Simulation summary

Ga<sub>2</sub>PSb (C2/m)
functional: PET-OMat-S (machine-learned potential)
remark: without LO-TO splitting
highest optical phonon frequency at Γ: 174 cm^-1

BaCuAs (P-6m2), using the BaPdAs cell parameters
functional: PET-OMat-S (machine-learned potential)
min. optical phonon freq. at Γ (imag. as negative): 84.06 cm^-1

BaZn<sub>2</sub>Sn<sub>3</sub> (P6/mmm)
functional: WC
calculated band-gap energy: 0.0 eV

Mg2PN3 (Cmc21), +0.5% uniaxial strain along [001]
functional: PBEsol
cell volume per atom: 11 Å³/atom
experiment: unstrained Mg2PN3 (Cmc21): volume = 10.87 Å³/atom (diffraction)

MoN<sub>2</sub> (P6<sub>3</sub>/mmc)
functional: optB86b-vdW
cell volume per atom: 9 Å³/atom

HfPtNi2 (P4/mmm)
functional: r2SCAN
remark: without LO-TO splitting
highest optical phonon frequency at Γ: 230 cm^-1

CaO<sub>2</sub> (Cmcm)
functional: HSE06
calculated band-gap energy: 4.5 eV

Ba<sub>2</sub>LaNbO<sub>6</sub> (C2/m), +2% axial strain along [100] at fixed cross-section
functional: PBEsol
min. optical phonon freq. at Γ (imag. as negative): 41.69 cm^-1

SrIn<sub>2</sub>O<sub>4</sub> (P2<sub>1</sub>/m)
functional: PBEsol
calculated band-gap energy: 2.1 eV
experiment: SrIn2O4 (Pnma): optical gap = 3.8 eV (from a Tauc plot, at an unstated temperature, by diffuse reflectance, on a powder)

ZrCdNAs (R-3m)
functional: PET-OMat-S (machine-learned potential)
G<sub>VRH</sub>: 30.55 GPa
Young's modulus (Voigt–Reuss–Hill average): 81.89 GPa
elastic modulus C<sub>11</sub>: 122.7 GPa
elastic modulus C<sub>12</sub>: 66.25 GPa
elastic modulus C<sub>13</sub>: 74.39 GPa
elastic modulus C<sub>33</sub>: 96.96 GPa

V2Nb2CN3 (P4mm)
functional: OFR2
remark: doubtful: it includes the strain energy of another functional's geometry
formation energy from the elements: -1.0 eV per atom

Sc<sub>2</sub>ZrTiAg<sub>8</sub> (I4/mmm)
functional: LDA
calculated band-gap energy: 0.0 eV

Pb<sub>2</sub>MgSSe<sub>2</sub> (Imm2)
functional: HSE06
calculated band-gap energy: 1.0 eV

BeZnGeTe<sub>4</sub> (I-4)
functional: PBEsol
G<sub>VRH</sub>: 23.83 GPa
Young's modulus (Voigt–Reuss–Hill average): 59.41 GPa
elastic modulus C<sub>11</sub>: 58.65 GPa
elastic modulus C<sub>12</sub>: 26.53 GPa
elastic modulus C<sub>13</sub>: 29.64 GPa
elastic modulus C<sub>33</sub>: 63.57 GPa

InAl<sub>3</sub>Sb<sub>4</sub> (P-43m), at p = 2 GPa
functional: GW (G₀W₀@HSE06)
calculated band-gap energy: 1.6 eV

WNi<sub>2</sub> (Cmcm)
functional: PBEsol
calculated band-gap energy: 0.0 eV